compound; space group; functional; remark; formation energy per atom [eV per atom]; experiment
Cu2ZnSiS2Se2; Fmm2; PBEsol; -; -0.5; -
TaPtSe4; C2/m; MS-PBEl; doubtful: it includes the strain energy of another functional's geometry; -0.4; -
Al4BP5; I-4m2; PBEsol; -; -0.4; -
ZrTeBrI; R3m; r2SCAN+D3(BJ); -; -0.8; -
Co3NiCa4; Pmm2; PET-OMat-S (machine-learned potential); -; 0.1; -
Ni3Hf5; P4/mmm; r²SCAN; -; -0.3; -
CuP2MoSe6; C2; HSE06; doubtful: it includes the strain energy of another functional's geometry; -0.3; -
Hg3ZrSe2Br6; P21/c; MS1; doubtful: it includes the strain energy of another functional's geometry; -0.9; -
MoNbHf4N6; Amm2; rev-vdW-DF2; doubtful: it includes the strain energy of another functional's geometry; -1.7; -
IrZrSi; P-62m; MACE-MPA-0 (machine-learned potential); -; -1.1; -
MgY2Ag; Ima2; PBEsol; -; -0.1; -
NiMnSrAs2; I-4m2; r²SCAN; -; -0.8; -
MoTiN2; Pmm2; PET-MAD-S 1.6 (machine-learned potential); -; -1.3; -
Al3Zr2; Cmcm; LDA; doubtful: it includes the strain energy of another functional's geometry; -0.5; Al3Zr2 (Fdd2): formation enthalpy -270 kJ/mol (Knudsen effusion)
ordered Hf0.5Ti0.5Zr2Sn2; P4/m; rVV10; doubtful: it includes the strain energy of another functional's geometry; -0.3; -
Al4AgPt2Cu; Cmmm; r²SCAN; -; -0.6; -
Al3CuAs2S2; P-4m2; PBEsol; -; -0.6; -
CuNiCo4; P3m1; PET-OMat-S (machine-learned potential); -; 0.0; -
NiMg2; I4/mcm; revTPSS; doubtful: it includes the strain energy of another functional's geometry; -0.1; NiMg2 (P6222): formation enthalpy -39.7 kJ/mol (by calorimetry)
Al4PtSc2Si2; I4/mmm; TPSS; doubtful: it includes the strain energy of another functional's geometry; -0.6; -
α-cristobalite GeO2; P41212; HSE06; -; -1.7; GeO2 (phase not stated): formation enthalpy -128.6 kcal/mol (298 K)
SrTa2Nb2O11; Cm; rSCAN; doubtful: it includes the strain energy of another functional's geometry; -3.0; -
Cr3Se4; P-1; TM; doubtful: it includes the strain energy of another functional's geometry; -0.6; -
ScY4LaO9; Cm; WC; doubtful: it includes the strain energy of another functional's geometry; -3.7; -